{"formula": "NbMoN2", "sg": "P-6m2, No. 187", "xc": "PET-MAD-S 1.6 (machine-learned potential)", "elastic stiffness coefficient c44 [GPa]": 146.6, "Voigt-Reuss-Hill Poisson ratio ν_VRH": 0.282, "speed of sound (longitudinal, polycrystalline) [km/s]": 7.151, "transverse acoustic velocity vT in polycrystalline form [km/s]": 3.939, "ΘD (elastic) [K]": 599.4}
{"formula": "B2 NiAl", "sg": "Pm-3m, No. 221", "xc": "GGA-PBE", "formation energy per atom [eV atom⁻¹]": -0.6, "expt.": "formation enthalpy -120 kJ/mol (thermochemical measurement)"}
{"formula": "Sc2LuAlO6", "sg": "P-6m2, No. 187", "case": "at 1.5 GPa", "xc": "LAK", "cell volume per atom [Å^3/atom]": 12}
{"formula": "In2Al4AsPSb4", "sg": "P3m1, No. 156", "xc": "PET-OMAD-S+D3(BJ) (machine-learned potential)", "B0 [GPa]": 56}
{"formula": "Ca2TiSiO6", "sg": "P4/mmm, No. 123", "case": "ε_[110] = +1%, uniaxial", "xc": "HSE", "theoretical Eg [eV]": 3.3}
{"formula": "InGa2AlAs4", "sg": "R3m", "xc": "PBE+D4", "cell volume per atom [Å^3/atom]": 24}
{"formula": "Eu7Tl3C2", "sg": "Cmmm, No. 65", "xc": "PBE+U", "cell volume per atom [Å^3/atom]": 30}
{"formula": "TlBiMo2O6", "sg": "Pmm2, No. 25", "xc": "DFT-LDA", "remark": "doubtful: it includes the strain energy of another functional's geometry", "formation energy per atom [eV atom⁻¹]": -1.7}